Calculated properties

compound; space group; case; functional; remark; volume [Å³/atom]; observed
HfPbSi2O8; Pmmm; at 7.5 GPa; DFT-PBE; -; 10.6; -
MnPtNi6; P4/mmm; -; DFT-PBEsol; -; 11.2; -
Pb2TiRuO6; P4/mmm; -; DFT-PBE; -; 12.5; -
ZrSi2C3; P3m1; -; r2SCAN+rVV10; -; 11.4; -
In4TeSeS2; P3m1; +1% biaxial strain in the (0001) plane; PBE+D3(BJ); -; 29.6; -
Y4GaSb; R-3m; -; DFT-PBEsol; -; 28.6; -
TaMoS4; P-6m2; -; optB88-vdW; -; 19.1; -
Ta2CrV2N5; P3m1; -; DFT-PBEsol; -; 9.3; -
AgSb3; Pm-3m; -; MACE-MPA-0 (machine-learned potential); -; 25.4; -
simple cubic Sn; -; -; DFT-PBEsol; -; 28.0; Sn (I41/amd): volume 27.06 Å³/atom (298 K, diffraction)
Pt2CuAl; P4/mmm; +1% biaxial strain in the (100) plane; EAM (force field); -; 14.1; -
In3Sb3Se4Te5; Cm; -; PET-OMat-S+D3(BJ) (machine-learned potential); -; 28.5; -
CdCl2-type MnCl2; -; -; rev-vdW-DF2; not the ground state; 22.4; -
WMoRuO9; P4mm; -; DFT-PBEsol; -; 13.4; -
klockmannite CuSe; P6_3/mmc; -; DFT-PBE; -; 20.9; volume 19.31 Å³/atom (diffraction)
GaScN2; P3m1; -; PET-OMAD-S (machine-learned potential); -; 10.3; -